C9H8BrNO (P-1): theory against experiment

### Volume
| source | value | notes |
|---|---|---|
| r²SCAN+D3(BJ) | 10.04 Å³/atom | calculated |
| MACE-MPA-0+D3(BJ) (machine-learned potential) | 10.69 Å³/atom | calculated |
| rVV10 | 9.969 Å³/atom | calculated |
| measured | 10.67 Å³/atom | 298 K, diffraction |